Simulation summary

3R-TaS2, (0001) plane strained biaxially by -1% by r2SCAN+rVV10 → average volume per atom 19.3 Å^3/atom; vs experiment: unstrained TaS2 (Fmm2): volume 35.06 Å³/atom (diffraction)
rhombohedral BaNiCu2 [R3m] by PET-OMat-S (machine-learned potential) → Voigt–Reuss–Hill shear modulus 21.72 GPa, Hill Young's modulus E_H 57.51 GPa, elastic constant C11 121.2 GPa, elastic constant C12 51.03 GPa, elastic constant C13 21.66 GPa, elastic constant C33 79.87 GPa
CdB2O4 [Cccm], +1.6% uniaxial strain along [100] by GGA-PBEsol → energy difference ΔE with respect to the unstrained lattice 3.309 meV/atom, stress along the uniaxial loading direction (positive for tension) 7.091 GPa
W3Mo5 [P-4m2] by PET-OMAD-S (machine-learned potential) → lowest ω_opt(Γ) (< 0 if imaginary) 127.5 cm-1
monoclinic CaZn4O5 [C2/m] by rigid-ion Morse (force field) → bulk elastic modulus 143 GPa
AuCuInGaTe2Se2 [P1] by r²SCAN (remark: doubtful: the gap is so narrow that the bands may be inverted) → effective mass of electrons 0.05 mₑ
RbKNaTiOF5 [Imm2] by HSE06+BSE → binding energy E_bind of the lowest momentum-direct exciton 3.893 eV, excitation energy of the lowest-lying bright excitonic state 4.756 eV
orthorhombic Ti5Si [Cmmm] by GAM → E_form -0.36 eV per atom
cubic MnGa4 [Im-3m], (111) plane strained biaxially by +1% by MACE-MPA-0 (machine-learned potential) → ω_max(Γ) of the simulation cell 256.9 cm-1, energy difference ΔE with respect to the unstrained lattice 1.849 meV/atom, average in-plane normal stress (+ tensile, − compressive) 1.637 GPa
La2YO3 [P-3m1], -2.4% biaxial strain in the (0001) plane by HSE06 → average DOS within approximately ±0.2 eV of the Fermi level 0.380 states/eV per atom, energy difference ΔE with respect to the unstrained lattice 9.613 meV/atom, average in-plane normal stress (+ tensile, − compressive) -4.437 GPa
cubic LaPtSb [F-43m] by optB88-vdW → E_form -1.12 eV per atom
monoclinic LiHSe [Cc], uniaxial [001] strain of +1.6% by HSE06 → longest H bond length in the first coordination shell 1.468 angstrom, average Poisson strain -0.430 %
tetragonal ordered BeSn0.5Si0.5P2 [I-4], (001) plane strained biaxially by +1% by r²SCAN → energy difference ΔE with respect to the unstrained lattice 1.858 meV/atom, average in-plane normal stress (+ tensile, − compressive) 1.601 GPa
PbSi4C [Imm2], -2.4% uniaxial strain along [010] by PET-OMat-S (machine-learned potential) (remark: without LO-TO splitting) → ω_max(Γ) 558 cm-1
SrRu2S4O2 [C2] by PBEsol+DMFT → largest persistent d-electron local moment in the paramagnet 0.213 μB, maximum equal-time d-shell moment 1.645 μB, mass enhancement m*/m 1.172
monoclinic K2TlInI4 [P2/m] by GAM → calculated E_g 2.55 eV
rhombohedral CaSc2ZrO6 [R3], external pressure of 7.5 GPa by GGA-PBEsol → lowest ω_opt(Γ) (< 0 if imaginary) 184.3 cm-1, mean high-frequency relative permittivity 4.589, mean long-wavelength refractive index 2.142, n_e − n_o -0.082
CsTlSnCl5Br [Imm2] by r²SCAN (remark: without LO-TO splitting) → ω_max(Γ) 300 cm-1
tetragonal ordered Mg0.5Zn0.5O [P4/nmm], uniaxial [100] strain of +1.5% by HSE06 → calculated E_g 3.83 eV; vs experiment: Mg0.5Zn0.5O (alloy, P63mc): band gap 4.5 eV (film)
ScAgGa [P-6m2] by HSE06 → E_form -0.48 eV per atom
monoclinic ordered KAuSe0.75S0.25 [Pm] by GGA-PBEsol → hole effective mass (harmonic mean over directions) 1.971 mₑ, Voigt–Reuss–Hill shear modulus 3.60 GPa, Hill Young's modulus E_H 9.62 GPa, ω_max(Γ) of the simulation cell 333.5 cm-1, energy relative to the composition-weighted average of KAuS and KAuSe in their Pnma forms 1.112 meV/atom, ν_VRH 0.336
CaC2-type YC2, +2% strain along [110], no Poisson relaxation by CHGNet 0.3.0 (machine-learned potential) → energy difference ΔE with respect to the unstrained lattice 2.633 meV/atom, stress along the uniaxial loading direction (positive for tension) 2.619 GPa
hexagonal Ba2LiAuAs2 [P-6m2] by GGA-PBEsol → E_form -0.97 eV per atom
Zn2PAt [I-42d] by r²SCAN → static relative permittivity 13.3
rhombohedral Hf2ZnN [R-3m] by HSE12s → average DOS within approximately ±0.2 eV of the Fermi level 0.297 states/eV per atom, mean carrier speed at the Fermi energy 5.939 10⁵ m/s
rhombohedral NaRhCl6 [R-3] by WC → average volume per atom 22.5 Å^3/atom
orthorhombic TaPt [Pmma] by vdW-DF2 → calculated E_g 0.00 eV; vs experiment: TaPt (phase not stated): band gap 0 eV (a metal, no gap)
orthorhombic Ga2STe2 [Imm2] by SCAN → E_form -0.46 eV per atom
tetragonal CaZnSi3 [I4mm] by N12 → E_form -0.17 eV per atom
monoclinic HfMo2Se5Te [Cm] by r2SCAN+rVV10 → average DOS within approximately ±0.2 eV of the Fermi level 0.215 states/eV per atom
La2CCl2 [P-3m1] by HSE06+D3(BJ) → calculated minimum direct energy gap 1.054 eV, hole effective mass (harmonic mean over directions) 1.953 mₑ, Voigt–Reuss–Hill shear modulus 22.10 GPa, Hill Young's modulus E_H 56.49 GPa, elastic constant C11 103.8 GPa, elastic constant C12 42.08 GPa
monoclinic ordered Al0.5Ga0.5VO4 [Cm] by r²SCAN → average volume per atom 11.0 Å^3/atom